DFT results

Crystal & Symmetry & Case & lab value & Method & Remark & Result \\
\hline
monoclinic copper zirconium telluride Cu$_{2}$ZrTe$_{3}$ & P2$_{1}$/m & - & - & HSE06+D3(BJ) & doubtful: it includes the strain energy of another functional's geometry & energy of formation -0.56 eV/atom \\
dolomite MgCaC$_{2}$O$_{6}$ & R$\bar{3}$ & - & highest zone-centre phonon 1441 cm⁻¹ (295 K, Raman) & DFT-PBEsol & without LO-TO splitting & top optical phonon 1438 cm-1 \\
K2NiF4-type calcium orthogermanate & - & uniaxial strain ∥ [110]: +0.5% & - & mBEEF & - & calculated smallest direct gap 4.368 eV \\
tetragonal scandium aluminum gallium oxide Sc$_{6}$AlGaO & P4$_{2}$/mmc & - & - & SevenNet-0 (machine-learned potential) & - & shear modulus (Hill average) 32.11 GPa; Young's modulus (Hill average) 87.71 GPa; highest zone-centre vibration of the computed cell 341.1 cm⁻¹; energy relative to the F-43m order 0.013 meV/atom; Poisson's ratio (Hill average) 0.366; longitudinal speed of sound in a polycrystal 6.311 km/s \\
tetragonal calcium hafnium titanium oxide Ca$_{2}$HfTiO$_{6}$ & P4/mbm & - & - & optB88-vdW & - & energy of formation -3.73 eV/atom \\
Ir3Si & I4/mcm & +4.5% biaxial strain in the (001) plane & - & r2SCAN+rVV10 & - & density of states within about 0.2 eV of the Fermi level 0.808 states/eV per atom \\
hexagonal niobium manganese arsenide NbMnAs & P$\bar{6}$2m & - & - & DFT-r2SCAN & not the ground state; doubtful & shear modulus (Hill average) 63.46 GPa; Young's modulus (Hill average) 164.8 GPa; elastic constant C11 195.1 GPa; elastic constant C12 73.56 GPa; elastic constant C13 124.3 GPa; elastic constant C33 220.5 GPa \\
Ca2HfBiO6 & R3 & +1% uniaxial strain along [1-100] & - & MACE-MPA-0 (machine-learned potential) & - & volume 14.5 Å³/atom \\
orthorhombic BaSeI & Immm & same cell size and shape as BaSeBr & - & HLE16 & - & calculated band gap 2.27 eV \\
tetragonal intermetallic Sc$_{4}$FePd & P4/mmm & - & - & PET-OMat-S (machine-learned potential) & - & energy of formation -0.32 eV/atom \\
cubic SiC$_{2}$N$_{4}$ & Pn$\bar{3}$m & - & - & DFT-HSE06 & - & mean electron mass 1.13 m_e \\
rhombohedral molybdenum tin selenide Mo$_{15}$Sn$_{2}$Se$_{19}$ & R$\bar{3}$c & biaxial ε$_{∥}$ = -1%, (0001) plane & - & DFT-r2SCAN & without LO-TO splitting & top optical phonon 312 cm-1 \\
cubic intermetallic EuPt$_{4}$Ag & F$\bar{4}$3m & - & - & HISS & not the ground state & volume 18.2 Å³/atom \\
SO3 & P21/c & +2% biaxial strain in the (001) plane & unstrained SO3 (P21/c): volume 13.78 Å³/atom (diffraction) & PET-OMat-S+D3(BJ) (machine-learned potential) & - & volume 14.0 Å³/atom \\
C6H2B2Cl2O4 & P-1 & at 1 GPa & - & r2SCAN+D4 & - & calculated smallest direct gap 3.736 eV \\
monoclinic silver cadmium aluminum telluride AgCdAlTe$_{3}$ & Cm & biaxially strained by +1.6% in the (001) plane, cell otherwise fixed & - & DFT-r2SCAN & - & mean electron mass 0.12 m_e \\
CoPd2PtTe6 & R-3 & at 2 GPa & - & AM05 & doubtful & density of states within about 0.2 eV of the Fermi level 0.468 states/eV per atom \\
cubic intermetallic Cd$_{2}$Gd & Fd$\bar{3}$m & same cell size and shape as Mg$_{2}$Gd & - & DFT-PBEsol & - & mean distance to the nearest neighbour 3.181 Å; mean distance from the Cd site to its 6 nearest neighbours 3.008 Å \\
tetragonal intermetallic NpCu$_{4}$Al$_{8}$ & I4/mmm & - & - & DFT-r2SCAN & - & volume 15.0 Å³/atom \\
orthorhombic C$_{5}$H$_{3}$I$_{2}$N & Fmm2 & - & - & DD-RSH-CAM & - & calculated smallest direct gap 5.901 eV \\
Hf3Ta2WN6 & P3m1 & +3% uniaxial strain along [11-20] & - & DFT-PBEsol & - & refractive index at 589 nm 2.856; refractive index at 193 nm 2.607 \\
tetragonal intermetallic YCrPd$_{6}$ & P4/mmm & - & - & PET-OMat-S (machine-learned potential) & not the ground state & lowest optical phonon at the zone centre (negative if imaginary) 93.67 cm⁻¹ \\
double perovskite PtCoLa$_{2}$O$_{6}$ & - & magnetic ordering: ferromagnetic & - & DFT-r2SCAN & doubtful: it includes the strain energy of another functional's geometry & energy of formation -2.43 eV/atom \\
SiO2 & P6322 & -1.6% uniaxial strain along [11-20] & - & DFT-r2SCAN & doubtful: two programs disagree under PBEsol & hole mass (harmonic mean over directions) 1.691 m_e; uniaxial stress, positive in tension -1.024 GPa \\
Ge8H24N6NiO4 & P-1 & - & - & LDA+U & - & largest spin moment on one atom 1.707 μB \\
rhombohedral Ta$_{3}$ZrC$_{3}$Si & R3m & - & - & DFT-r2SCAN & - & density of states within about 0.2 eV of the Fermi level 0.473 states/eV per atom \\
trigonal manganese palladium platinum oxide MnPdPtO$_{6}$ & P$\bar{3}$1c & magnetic moments reversed on every other (0001) plane & - & rev-vdW-DF2 & - & largest spin moment on one atom 2.739 μB; energy relative to the ferromagnetic start 0.48 meV per Mn atom \\
Cs2CaCd2S4 & C2/m & - & - & evGW0@PBEsol & - & calculated band gap 3.30 eV \\
Ba2SOCl2 & C2 & - & - & DFT (LDA) & doubtful & hole mass (harmonic mean over directions) 2.323 m_e \\
LaYO2Te & I4mm & -2.4% biaxial strain in the (001) plane, other dimensions held & - & BLYP & - & hole mass (harmonic mean over directions) 0.478 m_e \\
3R delafossite CuYO$_{2}$ & - & biaxial ε$_{∥}$ = +1%, (0001) plane & - & DFT-PBEsol & - & energy relative to the unstrained cell 1.450 meV/atom; mean in-plane stress, positive in tension 1.917 GPa \\
tetragonal intermetallic TiFe$_{2}$In & P4/mmm & up-up-down-down spin configuration & - & WC & - & density of states within about 0.4 eV of the Fermi level 1.111 states/eV per atom; largest spin moment on one atom 0.492 μB \\